Crystal, Symmetry, Case, Method, Remark, Result, observed
Fe6Ge4SiSn, P6/mmm, -, DFT (PBEsol), -, magnetic moment per atom 0.6 μB per atom, -
InGa7Se7S, P3m1, at 3 GPa, rev-vdW-DF2, -, average electron effective mass 0.10 mₑ, -
CsLiTe2Zn, I-4m2, -, DFT (r2SCAN), -, bulk modulus B 22 GPa, -
ZnS, P3m1, -, DFT (PBEsol), -, lowest zone-center optical phonon frequency (negative if imaginary) 12.94 cm^-1, -
CLiMn3, Pm-3m, -, DFT-LDA, -, magnetic moment per atom 1.2 μB per atom, -
BeGeNa2O4, I-4, lattice parameters set to BeAg2GeO4 values, DFT (r2SCAN), -, "elastic tensor component C33 87.58 GPa; elastic tensor component C44 68.33 GPa; Poisson's ratio (Voigt–Reuss–Hill average) 0.255; vL (polycrystal) 6.417 km s⁻¹; speed of sound (shear waves, polycrystal) 3.678 km s⁻¹; θD^el 534.8 K", -
CuInNi2, I-4m2, lattice parameters set to PtNi2In values, DFT (r2SCAN), -, calculated band gap 0.0 eV, -
AlMo3, Fm-3m, -, PET-OMat-S (machine-learned potential), -, atomic volume 16 Å³ per atom, -
ErOSn, P4/nmm, -, DFT (PBEsol), -, density of states within about 0.2 eV of the Fermi energy 2.254 states/eV per atom; spin polarisation near the Fermi level -86.29 %; maximum site-projected spin moment 2.656 μB, -
Cd3Hf5, P4/mmm, -, PET-OMat-S (machine-learned potential), -, atomic volume 22 Å³ per atom, -
OSiZr3, Cmcm, -, MACE-MPA-0 (machine-learned potential), -, atomic volume 17 Å³ per atom, -
FrK2Ag3Sb2, R-3m, -, DFT (r2SCAN), -, atomic volume 33 Å³ per atom, -
Pb3SnS4, Pmn21, -, hybrid DFT (HSE06), -, calculated band gap 1.4 eV, -
Mo2NbS8Sn, Amm2, -2.4% uniaxial deformation along [001], HSE12, -, calculated band gap 0.0 eV, -
Cu2Nb, Immm, -, DFT-LDA, without LO-TO splitting, maximum zone-center phonon frequency (no LO-TO splitting) 249 cm^-1, -
CoIn2Sc3, P4/mmm, -, PBEsol+SOC, -, magnetic moment per atom 0.0 μB per atom, -
GeMn4Si3Sr2, Amm2, at p = 8 GPa, DFT (PBEsol), -, density of states within about 0.2 eV of the Fermi energy 0.629 states/eV per atom; spin polarisation near the Fermi level -27.96 %; maximum site-projected spin moment 1.873 μB, -
BaO6PbSn2, Amm2, -, SevenNet-l3i5 (machine-learned potential), -, E_f -1.8 eV atom⁻¹, -
Sr2LuAsO6, C2/m, -, DFT (r2SCAN), -, average electron effective mass 0.41 mₑ, -
C4SnTa2Ti, R3m, -, MS-B86bl, -, density of states within about 0.2 eV of the Fermi energy 0.138 states/eV per atom, -
Al12CoPt3, P4/mmm, "(001) in-plane biaxial strain of -2.25%, no out-of-plane cell relaxation", DFT (PBEsol), -, density of states within about 0.4 eV of the Fermi energy 0.397 states/eV per atom; avg. in-plane stress (+ = tension) -8.431 GPa, -
Cs6RbKAg4P4, Cm, -, DFT-LDA, doubtful: it includes the strain energy of another functional's geometry, E_f -0.4 eV atom⁻¹, -
Ag4CoCu3, P3m1, -, DFT (r2SCAN), -, magnetic moment per atom 0.2 μB per atom, -
h-Fe3O4, Cmcm, -, DFT (PBEsol), not the ground state, magnetic moment per atom 1.3 μB per atom, "Fe3O4 (inverse spinel, Fd-3m): saturation moment per atom = 0.586 μB (low temperature)"
In3S4, Fd-3m, -, SevenNet-0 (machine-learned potential), -, atomic volume 25 Å³ per atom, volume = 22.02 Å³/atom (diffraction)
VTaO4, P2/c, -, DFT (r2SCAN), -, atomic volume 11 Å³ per atom, -
Zr2IrNiGe4, Pm, +3% uniaxial strain along [001], DFT (PBEsol), -, atomic volume 17 Å³ per atom, -
SSc2Se2, I41md, at p = 2 GPa, DFT (PBEsol), -, atomic volume 29 Å³ per atom, -
CoPtRu5Ta5, Imm2, -, DFT (PBEsol), -, density of states within about 0.4 eV of the Fermi energy 0.781 states/eV per atom, -
In2Sn5, R-3m, -, hybrid DFT (HSE06), -, calculated band gap 0.0 eV, -
Se2Te, P-3m1, -, r2SCAN+D3(BJ), -, atomic volume 27 Å³ per atom, -
NbO8Ti2Zr, P422, -, hybrid DFT (HSE06), doubtful: it includes the strain energy of another functional's geometry, E_f -3.1 eV atom⁻¹, -